First-principles data

Within PBEsol, Hg2Mg2S3Se [P3m1] (remark: doubtful: the gap is so narrow that the bands may be crossed or inverted) is found to have a computed minimum direct band gap of 0.125 eV.
Within TPSS, Co3Mg2O5 [I-4m2] is found to have a magnetic moment of 0.8 Bohr magnetons per atom.
Pt2Ni3Fe5 [R-3m] was studied in PBE, where its D_calc equals 10.92 g/cm^3, its average nearest-neighbor distance equals 2.464 angstrom, its lattice constant a equals 4.173 angstrom, its c lattice constant equals 25.57 angstrom and its avg. NN distance at the Ni site (8 neighbors) equals 2.525 angstrom.
AgRbO [I4/mmm] was studied in PBEsol (remark: doubtful), where its mh* (harmonic average over directions) equals 3.618 mₑ.
Within LDA, Mn2Co3Fe5 [P4/mmm] is found to have an average volume per atom of 10 Å3/atom.
PbGeSiN4 [Pm] was studied in LDA, where its computed minimum direct band gap equals 0.503 eV.
LuYLa2O6 [P3m1] (pressure: 6 GPa) was studied in PBE (remark: doubtful), where its shortest Lu–neighbor distance in the first coordination shell equals 2.173 angstrom.
MoVTa [P3m1] was studied in MACE-MPA-0 (machine-learned potential), where its B0 equals 242 GPa.
A freestanding sheet of ordered WS1.5Se0.5 was studied in PBEsol, where its mh* (harmonic average over directions) equals 0.426 mₑ.
rutile-type tantalum(IV) oxide (under biaxial strain of +1% in the (001) plane) was studied in PBE, where its density of electronic states g(E) within roughly 0.2 eV on either side of the Fermi level equals 0.388 states/eV per atom, its strain energy equals 2.965 meV/atom and its mean in-plane stress (negative in compression) equals 4.279 GPa.
hexagonal Na3Sb [P63/mmc] (-1.2% biaxial strain in the (11-20) plane) was studied in PBEsol, where its strain along the (11-20) plane normal equals 0.547 %.
wurtzite aluminium arsenide [P6_3mc] was studied in LDA, where its average volume per atom equals 22 Å3/atom. Measurements on AlAs (F-43m) find a volume of 22.67 Å³/atom (diffraction).
Within r2SCAN, LiIrGa2 [Fm-3m] (-3% biaxial strain in the (001) plane) (remark: doubtful) is found to have a strain energy of 2.997 meV/atom.
Within RPBE, rock-salt magnesium monosulfide (under biaxial strain of +2.25% in the (111) plane) is found to have a mh* (harmonic average over directions) of 0.517 mₑ.
2H-WSe2 [P63/mmc] was studied in GFN1-xTB (tight binding), where its computed minimum direct band gap equals 1.970 eV. As measured, it has a smallest direct gap of 1.73 eV (2H).
Within PBE, PdTeSe [P2_1/c] (under uniaxial strain of +1.6% in the [001] direction, other dimensions fixed) is found to have a computed VBM–CBM gap of 0.0 eV.